PET-MAD-S 1.6+D3(BJ) (machine-learned potential) gives monoclinic GaAl4As5 [#8] a Debye characteristic temperature from elastic data of 367.7 K. PBE predicts that monoclinic Ga4PAsSb2 [#6] has a Debye characteristic temperature from elastic data of 293.5 K. GFN1-xTB (tight binding) gives monoclinic In4Ga3AlN8 [#6] a Debye characteristic temperature from elastic data of 346.2 K. Tersoff (force field) predicts that SiGe [Pm] has a Debye characteristic temperature from elastic data of 449.8 K. MACE-MPA-0 (machine-learned potential) predicts that orthorhombic In3PAsSb [#44] has a Debye characteristic temperature from elastic data of 212.3 K. PBEsol predicts that rhombohedral Hf2GeSn [#160] has a Debye characteristic temperature from elastic data of 233.5 K. PBE predicts that 21R-SiC [R3m] has a Debye characteristic temperature from elastic data of 1144 K. Experiment gives SiC (phase not stated) a Debye temperature of 1200 K (298 K). MACE-MPA-0 (machine-learned potential) predicts that orthorhombic InAlPSb [#25] has a Debye characteristic temperature from elastic data of 266.6 K. PBE predicts that trigonal MgCdZnS3 [#156] has a Debye characteristic temperature from elastic data of 286.8 K. PBE gives trigonal CdHgBe2S4 [#156] a Debye characteristic temperature from elastic data of 294.7 K. PBEsol gives orthorhombic BaSrZr2O6 [#25] a Debye characteristic temperature from elastic data of 518.5 K. PBE predicts that beta-Co has a Debye characteristic temperature from elastic data of 510.6 K. As measured, it has a Debye temperature of 410 K (cubic). PET-OMat-S (machine-learned potential) gives monoclinic In4P3Sb [#8] a Debye characteristic temperature from elastic data of 254.6 K. r2SCAN predicts that orthorhombic InGaNAs [#24] has a Debye characteristic temperature from elastic data of 344.9 K. PBE predicts that tetragonal NbW2 [#139] has a Debye characteristic temperature from elastic data of 356.3 K. r2SCAN predicts that trigonal Ga5BAs6 [#156] has a Debye characteristic temperature from elastic data of 368.9 K. PET-OMat-S (machine-learned potential) gives Ba2FeSnO6 [Fm-3m] a Debye characteristic temperature from elastic data of 425.8 K. PET-MAD-S 1.6 (machine-learned potential) predicts that In3GaNSb3 [Amm2] has a Debye characteristic temperature from elastic data of 213.8 K. PBE predicts that TaN [P63mc] has a Debye characteristic temperature from elastic data of 340.0 K. MACE-MPA-0 (machine-learned potential) gives monoclinic In3P2As [#8] a Debye characteristic temperature from elastic data of 257.4 K. MEAM (force field) gives monoclinic CoFe3 [#12] (remark: doubtful) a Debye characteristic temperature from elastic data of 385.7 K. r2SCAN gives trigonal Al2AsP [#156] a Debye characteristic temperature from elastic data of 464.3 K. PBE predicts that monoclinic HfGe2SiO8 [#3] has a Debye characteristic temperature from elastic data of 553.1 K. PBEsol predicts that Ni has a Debye characteristic temperature from elastic data of 519.5 K. Experiment gives Ni (Fm-3m) a Debye temperature of 456 K (calorimetric, specific-heat curve fitting). PBEsol gives monoclinic MgAlSe2I [#10] a Debye characteristic temperature from elastic data of 225.8 K. MACE-MPA-0+D3(BJ) (machine-learned potential) predicts that cubic HfO2 [Fm-3m] has a Debye characteristic temperature from elastic data of 496.0 K. In experiments on HfO2 (P21/c), the Debye temperature is 484 K (polycrystal, from elastic constants, from sonic-resonance elastic moduli). optB88-vdW gives trigonal HgSiNBi [#156] a Debye characteristic temperature from elastic data of 126.5 K. PBE gives tetragonal WRh [#123] a Debye characteristic temperature from elastic data of 421.7 K. GFN1-xTB (tight binding) predicts that monoclinic Ga5PAs3Sb [#8] has a Debye characteristic temperature from elastic data of 280.6 K. PBE gives hexagonal K4GeCS6 [#189] a Debye characteristic temperature from elastic data of 199.1 K. PBE gives cubic KLaSn2O6 [#225] a Debye characteristic temperature from elastic data of 513.6 K. PET-OMat-S (machine-learned potential) predicts that monoclinic Ge2SnN4 [#9] has a Debye characteristic temperature from elastic data of 497.9 K.